Computed values

ZrTaW₂Mo₄ (R3̄m, rhombohedral) by PET-OMat-S (machine-learned potential) => enthalpy of formation -0.08 eV/atom
Pd₂Te₂SeS (P3m1, trigonal), P3m1 site ordering, fraction of unlike pairs = 38% by DFT (LDA) => electronic density of states near the Fermi level (within about 0.4 eV) 0.444 states/eV per atom, E − E(P3m1 order, 50% unlike pairs) 9.973 meV/atom
Al₂PSb (R3m, rhombohedral) by PBE+D3 (remark: doubtful: it includes the strain energy of another functional's geometry) => enthalpy of formation -0.32 eV/atom
HfPt₂Te₆ (C2/m, monoclinic) by r2SCAN+D3(BJ)-ATM (remark: doubtful: it includes the strain energy of another functional's geometry) => enthalpy of formation -0.54 eV/atom
LiBiO3 (R-3c) by SevenNet-0+D3(BJ) (machine-learned potential) => volume per atom 12.3 A^3/atom
Rh₅B₄ (P6₃/mmc, hexagonal), pressure: 2 GPa by DFT (PBEsol) => electronic density of states near the Fermi level (within about 0.4 eV) 0.325 states/eV per atom
Zr8Mo4CN3 (P-3m1), at 8 GPa by PET-OMAD-S (machine-learned potential) => volume per atom 14.9 A^3/atom
In2TeS (Ama2) by DFT (LDA) => energy relative to the Fmmm ordering -13.21 meV/atom
CdZnSSe (Pmm2, orthorhombic), -1% equibiaxial strain in (010) by DFT (LDA) => E(ε) − E(0) 1.498 meV/atom, half-trace of the in-plane stress tensor (compression negative) -1.040 GPa
Hf₃Zr₂N₅ (R3̄m, rhombohedral), +2% biaxial strain parallel to (0001), zero out-of-plane strain by DFT (PBE) => electronic density of states near the Fermi level (within about 0.2 eV) 0.343 states/eV per atom, half-trace of the in-plane stress tensor (compression negative) 10.80 GPa
ZrNbP (Pnma, orthorhombic), +1.2% equibiaxial strain in (001) by PET-MAD-S 1.6 (machine-learned potential) => E(ε) − E(0) 4.564 meV/atom, half-trace of the in-plane stress tensor (compression negative) 3.476 GPa
Al₂PAs (P4̄m2, tetragonal) by PBEsol0 => calculated smallest direct gap 2.757 eV
C15 MgZn2 (Fd-3m) by vdW-DF => calculated band gap Eg 0.00 eV [observed: MgZn2 (P63/mmc): band gap 0 eV (metallic, no gap)]
hexagonal-diamond germanium, pressure: 1.5 GPa by Tersoff (force field) => volume per atom 22.2 A^3/atom [observed: Ge (Fd-3m) at ambient pressure: volume 22.63 Å³/atom (298 K, diffraction)]
rhombohedral molybdenum disulfide by DFT (PBE) => calculated smallest direct gap 1.771 eV
LiInTa₂N₄ (I4̄m2, tetragonal) by PET-MAD-S 1.6 (machine-learned potential) => frequency of the lowest Γ-point optical mode (negative values denote imaginary frequencies) 103.1 1/cm
calcium lanthanum sulfide (CaLa₂S₄) (I4̄2d, tetragonal), +1% equibiaxial strain in (001) by DFT (PBEsol) => harmonic mean of the directional hole effective masses 0.804 mₑ, E(ε) − E(0) 2.020 meV/atom, half-trace of the in-plane stress tensor (compression negative) 1.420 GPa
CaGaGeH (P3m1) by DFT (PBEsol) (remark: doubtful: the gap is so narrow that the bands may be inverted) => electron effective mass 0.21 mₑ
lanthanum copper oxyselenide (LaCuOSe) (P4/nmm, tetragonal), -1.5% biaxial strain parallel to (110), zero out-of-plane strain by PBEsol0 => calculated smallest direct gap 3.283 eV [observed: unstrained LaCuOSe (P4/nmm): band gap 2.82 eV]
cesium lead bromide (CsPbBr₃) (Pm3̄m, cubic), constrained to the CsPbI₃ lattice by DFT (PBEsol) => harmonic mean of the directional hole effective masses 0.239 mₑ [observed: unstrained CsPbBr3 (Pnma): hole mass 0.26 m_e (angle-resolved photoelectron spectroscopy)]
L12 Cu₃Zn by SevenNet-l3i5 (machine-learned potential) (remark: without LO-TO splitting) => top zone-centre optical mode 240 1/cm
rock-salt LaP (Fm-3m), -3% biaxial strain in the (001) plane by DFT (PBE) (remark: doubtful) => electronic density of states near the Fermi level (within about 0.2 eV) 0.107 states/eV per atom
FeZrO3 (R-3) by PBE+U => enthalpy of formation -2.89 eV/atom
Hf2ZrTiO8 (Cmm2) by DFT (PBE) => lattice constant a 6.799 Å, cell length b 6.821 Å, c 6.353 Å, crystal density 7.034 g/cm^3, mean nearest-neighbor separation 2.034 Å, shortest center-to-vertex distance in the Hf coordination polyhedron 2.073 Å
Hf₃Si₃N₈ (P31c, trigonal), constrained to the Ge₃Si₃N₈ lattice by DFT (r2SCAN) => harmonic mean of the directional hole effective masses 1.867 mₑ
cobalt monoboride (CoB) (Pnma, orthorhombic) by DFT (PBE) (remark: doubtful) => electronic density of states near the Fermi level (within about 0.2 eV) 0.211 states/eV per atom
Ba₂CdGeO₅ (Pmm2, orthorhombic), pressure: 3 GPa by DFT (r2SCAN) => longest O–X distance (X = first-shell neighbor) 2.171 Å, volume strain εV -3.430 %
TiMo3 (R-3m) by EAM (force field) (remark: without LO-TO splitting) => top zone-centre optical mode 311 1/cm
chalcopyrite CuTlSe₂, -0.75% equibiaxial strain in (110) by PET-OMAD-S (machine-learned potential) => volume per atom 24.9 A^3/atom [observed: unstrained CuTlSe2 (I-42d): volume 24.81 Å³/atom (diffraction)]
ZrO2 (Pca21), +0.8% uniaxial strain along [001] by DFT (PBE) => lattice constant a 5.317 Å, cell length b 5.090 Å, c 5.171 Å, crystal density 5.848 g/cm^3, mean nearest-neighbor separation 2.078 Å, shortest center-to-vertex distance in the Zr coordination polyhedron 2.046 Å [observed: ZrO2 (Pca21): a = 5.26, b = 5.068, c = 5.077 Å (diffraction, on the paper's own axes); unstrained ZrO2 (phase not stated): density 5.89 g/cm³]
SnPtS₂Se₂ (Pm, monoclinic) by PBE+D3(BJ) => volume per atom 21.3 A^3/atom
HZO (HfZrO₄) (Cmmm, orthorhombic) by DFT (PBE) => harmonic mean of the directional hole effective masses 2.038 mₑ